With r2SCAN, we obtain for V₄O₉ in Pnma an atomic volume of 12 A^3/atom. As measured, it has a volume of 11.76 Å³/atom (diffraction).